DFT results

LAK gives the point defect Sn_Y (site 1 of 2) in InY3N4 [R-3m, #166] (1 out of 12) a calculated maximum gap around the Fermi energy of 1.110 eV and a calculated energy separation between the highest filled and lowest empty states of 0.000 eV.
HSE06 predicts that the point defect N_O (3-fold site) in SnSiO4 [Cmmm, #65] (1 out of 16) (remark: doubtful) has a calculated maximum gap around the Fermi energy of 2.609 eV.
r²SCAN gives the point defect Si_B in boron thiophosphate [I-4, #82] (1 out of 5) a calculated maximum gap around the Fermi energy of 2.554 eV and a calculated energy separation between the highest filled and lowest empty states of 0.000 eV. Measurements on undoped BPS4 (alloy, Ibam) find a band gap of 3.3 eV (UV-vis-NIR spectroscopy).
LAK gives Al3In3As2Sb4 [P3m1, #156] a calculated maximum gap around the Fermi energy of 0.353 eV and a calculated energy separation between the highest filled and lowest empty states of 0.353 eV.
PBEsol predicts that wurtzite zinc monoselenide [P6_3mc, #186] has a calculated maximum gap around the Fermi energy of 1.275 eV and a calculated energy separation between the highest filled and lowest empty states of 1.275 eV. Experimentally, it has a band gap of 2.83 eV (wurtzite, 300 K, direct).
HSE03 gives the point defect Cd_Ga (site 1 of 2) in AlGa2InO6 [Cm, #8] (1 out of 6) a calculated maximum gap around the Fermi energy of 3.000 eV, a calculated energy separation between the highest filled and lowest empty states of 0.000 eV, a total magnetization of the cell of 1 μ_B and a largest local spin magnetic moment μ_spin of 0.265 μ_B.
MS2 predicts that the point defect Si_As (next to 4 Al) in Al2GaPAs2 [P3m1, #156] (1 out of 8) has a calculated maximum gap around the Fermi energy of 1.301 eV and a calculated energy separation between the highest filled and lowest empty states of 0.000 eV.
PBEsol predicts that the neutral point defect V_W (next to 6 S) in a sheet of W3S5Te (supercell of 27 atoms) (remark: doubtful: the moment doesn't fit the electron count, so bands are partly filled on this k-mesh) has a calculated maximum gap around the Fermi energy of 0.614 eV and a calculated energy separation between the highest filled and lowest empty states of 0.000 eV.
rSCAN gives the neutral point defect V_Te (site 5 of 6) in a sheet of Bi3SbTe6 (supercell of 20 atoms) a calculated maximum gap around the Fermi energy of 0.494 eV and a calculated energy separation between the highest filled and lowest empty states of 0.494 eV.
PBEsol predicts that GeSi7 [Cm, #8] has a calculated maximum gap around the Fermi energy of 0.443 eV and a calculated energy separation between the highest filled and lowest empty states of 0.443 eV.
rev-vdW-DF2 predicts that the point defect Pb_Bi in matlockite-type bismuth(III) oxyiodide (1 out of 8) has a calculated maximum gap around the Fermi energy of 1.698 eV and a calculated energy separation between the highest filled and lowest empty states of 0.000 eV. As measured, undoped BiOI (P4/nmm) has a band gap of 1.77 eV.
SCAN gives the point defect Si_P in tuite (Ca3P2O8) (doped with 25% silicon) a calculated maximum gap around the Fermi energy of 6.154 eV and a calculated energy separation between the highest filled and lowest empty states of 0.000 eV.
HSE06@PBE gives the neutral point defect O_i in Be4Se3S [P-43m, #215] (supercell of 64 atoms) a calculated maximum gap around the Fermi energy of 3.279 eV and a calculated energy separation between the highest filled and lowest empty states of 3.279 eV.
HSE06@PBE gives zinc monosulfide [Cm, #8] a calculated maximum gap around the Fermi energy of 3.448 eV and a calculated energy separation between the highest filled and lowest empty states of 3.448 eV. In the lab, ZnS (zinc blende, F-43m) shows a band gap of 3.7 eV.
LDA predicts that the point defect Ga_Ge (site 1 of 12) in Ge6Si [P1, #1] (1 out of 24) has a calculated maximum gap around the Fermi energy of 0.233 eV and a calculated energy separation between the highest filled and lowest empty states of 0.000 eV.
HSE06@PBE gives the point defect Zr_Hf in baddeleyite-type hafnium(IV) oxide (1 out of 8) a calculated maximum gap around the Fermi energy of 5.765 eV and a calculated energy separation between the highest filled and lowest empty states of 5.765 eV. Experimentally, undoped HfO2 (monoclinic, P21/c) has a band gap of 5.8 eV.
BLYP gives B substituting for Si in HfSiO4 [F-43m] (1 in 4) a calculated maximum gap around the Fermi energy of 4.427 eV and a calculated energy separation between the highest filled and lowest empty states of 0.000 eV. Experimentally, undoped HfSiO4 (amorphous) has a band gap of 6.0 eV.
LDA gives Si substituting for In (site 1 of 2) in InAl2N3 [Cm] (16.7% Si) a calculated maximum gap around the Fermi energy of 2.197 eV and a calculated energy separation between the highest filled and lowest empty states of 0.000 eV.
r2SCANh predicts that InSc2YN4 [I-4m2, #119] (with -0.75% equibiaxial strain applied parallel to (001)) has a calculated maximum gap around the Fermi energy of 1.758 eV and a calculated energy separation between the highest filled and lowest empty states of 1.758 eV.
PBEsol gives the point defect N_O (next to 2 Hf) in hafnium zirconate [P-4m2, #115] (biaxial ε∥ = -1% on (001), 12.5% N) a calculated maximum gap around the Fermi energy of 2.868 eV and a calculated energy separation between the highest filled and lowest empty states of 0.000 eV.
HSEsol predicts that the neutral point defect Se_i in zinc-blende beryllium selenide (supercell of 54 atoms) has a calculated maximum gap around the Fermi energy of 2.585 eV and a calculated energy separation between the highest filled and lowest empty states of 2.585 eV. In the lab, undoped BeSe (F-43m) shows a band gap of 4.2 eV.
PW91 gives the neutral point defect V_K in KH3F4 [R-3c, #167] (supercell of 32 atoms) a calculated maximum gap around the Fermi energy of 7.715 eV and a calculated energy separation between the highest filled and lowest empty states of 0.000 eV.
PBE predicts that the neutral point defect Zn_Cd in Zn3CdS4 [P-43m, #215] (supercell of 32 atoms) has a calculated maximum gap around the Fermi energy of 1.688 eV and a calculated energy separation between the highest filled and lowest empty states of 1.688 eV. Experimentally, Cd0.25Zn0.75S (alloy, P63mc) has a band gap of 3.2 eV (film, optical absorption).
PBE predicts that the neutral point defect V_Ga in a sheet of gallium monosulfide (supercell of 36 atoms) has a calculated maximum gap around the Fermi energy of 1.657 eV and a calculated energy separation between the highest filled and lowest empty states of 0.000 eV.